Calculated properties

At the GGA-PBEsol level, KBaSnNbO6 (F-43m) shows a volume per atom of 13.4 Å^3/atom.

As measured, NaC (I41/acd) has a volume of 18.01 Å³/atom (diffraction). According to PBEsol+D3(BJ), sodium carbide (NaC) (I4_1/acd) has a volume per atom of 16.8 Å^3/atom.

According to WC, cadmium zinc phosphide (CdZn2P2) (P-42m) (remark: without LO-TO splitting) has a highest-frequency Γ mode without LO–TO splitting of 346 cm-1.

At the PET-OMat-S (machine-learned potential) level, HfTaZrN3 (P3m1) shows a C44 of 171.2 GPa, a Poisson's ratio (Hill) of 0.312, a speed of sound (longitudinal, polycrystalline) of 5.978 km/s, a transverse elastic wave velocity in the polycrystal of 3.127 km/s and an elastic Debye temperature θD of 461.4 K.

According to GGA-PBEsol, intermetallic NbW4 (R-3m) has a volume per atom of 15.9 Å^3/atom.

At the GGA-PBE level, intermetallic LiCu (R-3m) shows a volume per atom of 12.9 Å^3/atom.

According to GGA-PBE, tin hafnium titanium oxide (Sn2HfTiO6) (Pmm2) (constrained to the Pb2HfTiO6 lattice) has an average nearest-neighbor distance of 2.021 Å and an average distance from the Sn site to its 8 nearest neighbors of 2.681 Å.

According to HSE06@PBE, SnGe2O6 (C2/c) (+0.5% biaxial strain in the (001) plane) has a calculated direct band gap of 4.122 eV.

According to r²SCAN, Sc2AsPO8 (I-4m2) (-0.75% biaxial strain parallel to (001)) has an electron effective mass of 0.89 m0.

According to WC, Ba2SnPbO6 (P4/mmm) has a calculated E_gap of 0.00 eV.

According to GGA-PBEsol, beta-V2H (C2/m) (+1% biaxial strain parallel to (001)) has a density of states within about 0.2 eV of the Fermi energy of 0.692 states/eV per atom, an average Fermi velocity of 3.504 10⁵ m/s, an energy difference ΔE with respect to the unstrained lattice of 1.624 meV/atom and a half-trace of the in-plane stress tensor (compression negative) of 2.870 GPa.

At the r²SCAN level, ZnSiN2 (Ima2) (remark: doubtful) shows a density of states within about 0.2 eV of the Fermi energy of 0.023 states/eV per atom.